{"formula": "MnS2Zn", "sg": "P3m1, No. 156", "xc": "PBE", "theoretical energy gap [eV]": 0.2}
{"formula": "AlAsGaP", "sg": "P-4m2, No. 115", "case": "superlattice with a 2 + 2 repeat", "xc": "GLLB-SC", "theoretical energy gap [eV]": 2.2}
{"formula": "AgAuCu2Sn2", "sg": "I4mm, No. 107", "case": "superlattice with a 1 + 1 repeat", "xc": "LAK", "theoretical energy gap [eV]": 0.0}
{"formula": "Al3AsPSb", "sg": "Pmm2, No. 25", "case": "superlattice with a 1 + 1 repeat", "xc": "r2SCAN", "theoretical energy gap [eV]": 1.0}
{"formula": "O2W", "case": "2D form, 2L, θ = 180°, O-over-hollow registry", "xc": "PBE0@PBE", "theoretical energy gap [eV]": 2.7}
{"formula": "ZrTiSi2N4O2", "sg": "P1", "case": "2 + 2 superlattice", "xc": "r²SCAN0", "theoretical energy gap [eV]": 4.8}
{"formula": "ordered W0.5Mo0.5Se2", "sg": "P-6m2, No. 187", "experimental value": "W0.5Mo0.5Se2 (monolayer, P63/mmc): optical gap = 1.65 eV (monolayer, 12 K, photoluminescence)", "xc": "PBE0@PBE", "theoretical energy gap [eV]": 1.9}
{"formula": "HfTiO4", "sg": "Pmma", "case": "2 + 2 superlattice", "experimental value": "HfTiO4 (orthorhombic, Pbcn): optical gap = 3.42 eV (nanostructure, nanocrystalline sputtered film, allowed indirect transition, optical transmission)", "xc": "GW (G0W0@PBE)", "theoretical energy gap [eV]": 3.7}
{"formula": "SSeV", "case": "2D form, bilayer, 0° twist, Se atop Se", "xc": "LDA", "theoretical energy gap [eV]": 0.0}
{"formula": "MnP-type GePd", "sg": "Pnma, No. 62", "xc": "WC", "theoretical energy gap [eV]": 0.0}
{"formula": "AlF4K", "sg": "I-4m2, No. 119", "xc": "r2SCAN", "theoretical energy gap [eV]": 7.5}
{"formula": "Li2F", "sg": "P-3m1", "xc": "SCAN", "theoretical energy gap [eV]": 0.0}